Calculated properties

* (11-20)-oriented As4GaIn3 surface [#156], 10.5 Å film: r²SCAN+D4 theoretical minimum vertical band gap 1.216 eV [experimental value: bulk As4GaIn3 (alloy, F-43m): band gap = 0.57 eV (13 K, photoluminescence)]
* Ba2BiO6Ta [#148], C incorporated on the O sublattice, 1 in 18: PBEsol M_tot per cell 2 Bohr magnetons, maximum site-projected spin moment 1.181 Bohr magnetons
* (010)-oriented Ag3BrI2 surface [#44], 6.7 Å film: LDA EA 4.03 eV
* BaBiFMg [#129], S incorporated on the F sublattice, 1 in 8: r²SCAN+D3(BJ) maximum site-projected spin moment 0.104 Bohr magnetons
* (11-20)-oriented Al3InN2P2 surface [#156], 3.5 Å film: PBEsol valence band maximum below the vacuum level 5.59 eV
* B2W [#166]: HSE06 average DOS within approximately ±0.2 eV of the Fermi level 0.261 states/eV per atom
* Hf2S6V [#162]: LDA (remark: doubtful: it includes the strain energy of another functional's geometry) formation energy -1.58 eV/atom
* Al3B2P5 [#160], Pb incorporated on the Al sublattice (site 2 of 3), 1 in 9: SCAN+rVV10 theoretical largest Eg near the Fermi energy 0.848 eV, theoretical E_gap (HOMO-LUMO) 0.000 eV
* InLa12Sn3 [#123], As incorporated on the Sn sublattice (site 1 of 2), 1 in 6: PBEsol average DOS within approximately ±0.4 eV of the Fermi level 1.171 states/eV per atom
* Ga2Hf5O2Zr [#38]: r2SCAN theoretical Eg 0.00 eV
* Cu9PdRh2 [#123], Ni incorporated on the Cu sublattice (site 3 of 4), 1 in 36: PBEsol substitution energy E_sub 0.15 eV
* (001)-oriented AsSc2 surface [#129], 7.4 Å film: PBEsol WF 2.57 eV
* Mg3SSe2 [#9]: r²SCAN+rVV10 (remark: doubtful: it includes the strain energy of another functional's geometry) formation energy -1.53 eV/atom
* IrB [P-6m2], (11-20) surface, 13.6 Å film: r2SCAN WF 5.41 eV
* CaMgCu2P2 [P-3m1], (11-20) surface, 3.9 Å film: LDA (remark: doubtful: it includes the strain energy of another functional's geometry) surface energy σ 1.12 J/m2
* AlGaN4Sc2 [#10], Sn incorporated on the Al sublattice, 1 in 4: PBEsol substitution energy E_sub 3.96 eV